Calculated properties

Crystal; Space group; System; observed; Method; Remark; Result
HfThCl₈; I-4m2; biaxial ε_∥ = +0.5%, (110) plane; -; PET-OMat-S (machine-learned potential); -; V/N 26 Å³/atom
Mg₂Y₆Ga₃Si; I4mm; -; -; HISS; -; V/N 24 Å³/atom
SrCdOSe; P63mc; on the lattice of BaCdOSe; -; MS1; -; theoretical smallest direct gap 1.710 eV
Cr3WSb8; P422; -3.6% biaxial strain in the (110) plane; -; r²SCAN; -; "length of lattice vector a 6.589 angstrom; lattice constant c 5.763 angstrom; crystal density 8.736 g/cm^3; mean nearest-neighbor separation 2.832 angstrom; d_min(Cr–first shell) 2.831 angstrom; maximum distance from Cr to its first-shell neighbors 2.976 angstrom"
CdZn₃SeS₂Te; Cm; -; -; r²SCAN; -; electron effective mass m* 0.15 m_0
Cs2PtCl2Br2; Pmm2; -2% biaxial strain in the (001) plane; -; PBEsol; -; theoretical smallest direct gap 1.853 eV
Pd₂CuSn₄; R-3m; biaxial ε_∥ = +1.6%, (10-10) plane; -; PBEsol; -; "density of states within about 0.2 eV of the Fermi energy 0.379 states/eV per atom; total energy per atom referenced to zero strain 3.725 meV per atom; avg. in-plane stress (+ = tension) 1.800 GPa"
PtAu₃; P4/mmm; -; -; PBEsol; -; θ_D from the mean sound velocity 167.5 K
Ba6HfO8; Fm-3m; at 4 GPa; -; GLLB-SC; -; theoretical smallest direct gap 5.606 eV
SrHfF₆; Fm-3m; -; SrHfF6 (P21/c): volume = 15.94 Å³/atom (293 K, diffraction); mBEEF; -; V/N 21 Å³/atom
Na₄AuIBrCl; P2/m; -; -; WC; -; theoretical VBM–CBM gap 2.4 eV
LaSnN₂I; P2₁/m; at 2 GPa; -; r²SCAN; without LO-TO splitting; ω_max(Γ) 687 cm-1